Formula & Symmetry & Case & Method & Remark & Result & measured \\
\hline
ordered BaSe0.25Te0.75 & Cmmm & -0.8% biaxial strain in the (001) plane & DFT-PBEsol & - & ε_s 13.4 & - \\
Pt3S4Se2 & P3m1 & - & rVV10 & without LO-TO splitting & highest Γ-point phonon frequency 312 1/cm & - \\
intermetallic Co2NiCu3Sn6 & R-3 & at 4 GPa & PET-OMAD-S (machine-learned potential) & - & average volume per atom 16.7 A^3/atom & - \\
Pd2Cd5Au & Cmmm & - & DFT (LDA) & - & average DOS within approximately ±0.2 eV of the Fermi level 0.300 states/eV per atom & - \\
rubidium arsenate & P63 & - & hybrid DFT (HSE06) & doubtful & harmonic average of the effective mass of holes over crystal directions 7.490 mₑ & - \\
B1 lead selenide & - & +1.2% biaxial strain in the (110) plane & hybrid DFT (HSE06) & - & average volume per atom 29.8 A^3/atom & unstrained PbSe (Fm-3m): volume = 28.45 Å³/atom (120 K, diffraction) \\
intermetallic AgLa2Y & I-4m2 & - & DFT (r2SCAN) & doubtful: the average over energy may be far from the value at the Fermi level itself, and can even change the other way & average DOS within approximately ±0.2 eV of the Fermi level 1.457 states/eV per atom & - \\
PtGeS & P213 & - & DFT-PBEsol & - & harmonic average of the effective mass of holes over crystal directions 0.325 mₑ; shear modulus (VRH average) 84.62 GPa; polycrystalline Young's modulus (Hill) 214.5 GPa; elastic constant C11 303.0 GPa; elastic constant C12 79.20 GPa; elastic constant C44 70.09 GPa & - \\